Computed values

Formula & Space group & experiment & Theory & Remark & Result \\
\hline
In$_{2}$HgPbSe$_{4}$ & I222 & - & HSEsol & - & theoretical band gap 0.00 eV \\
VPtSi & Pnma & - & r²SCAN & - & bulk modulus 183 GPa \\
USbSe & P4/nmm & volume 25.20 Å³/atom (diffraction) & PBE & - & volume 25.2 Å³/atom \\
FeMnCuTl$_{2}$Te$_{4}$ & P4$_{2}$22 & - & r²SCAN+rVV10 & - & volume 28.3 Å³/atom \\
Er2Rh3Si & R-3m & - & r²SCAN & - & density 11.04 g/cm³; states at Fermi level 0.498 per eV per atom \\
Lu$_{2}$TeO$_{6}$ & P$\bar{3}$1c & - & HSE06 & - & theoretical least direct gap 4.92 eV \\
PtAg$_{2}$Cl$_{6}$ & R$\bar{3}$ & PtAg2Cl6 (Fm-3m): formation enthalpy -528 kJ/mol (298 K) & r²SCAN+rVV10 & - & energy of formation -0.72 eV/atom \\
SbOF & Pca2$_{1}$ & - & r²SCAN & - & theoretical band gap 3.88 eV \\
KPrO2 & R-3m & - & HSE06 & 4f levels left out & theoretical least direct gap 5.08 eV \\
MnPF$_{7}$ & Imma & - & r²SCAN+U & - & volume 13.9 Å³/atom \\
Li3ScO3 & Cm & - & r²SCAN & - & density 2.89 g/cm³; cohesive energy 5.14 eV/atom \\
CsIO$_{4}$ & I4$_{1}$/a & - & G0W0@r²SCAN & - & theoretical excess of the least direct gap over the band gap by G0W0, before the exciton 0.02 eV \\
MnTiF5 & P-1 & - & r²SCAN & - & theoretical band gap 1.01 eV \\
γ-Ga & - & volume 18.63 Å³/atom (220 K, diffraction) & r²SCAN & - & volume 18.2 Å³/atom \\
marcasite-type RuSb2 & Pnnm & volume 21.05 Å³/atom (diffraction) & optB86b-vdW & - & volume 21.5 Å³/atom \\
Ti$_{2}$LaGe$_{2}$ & I4/mmm & - & r²SCAN+rVV10 & - & volume 20.7 Å³/atom \\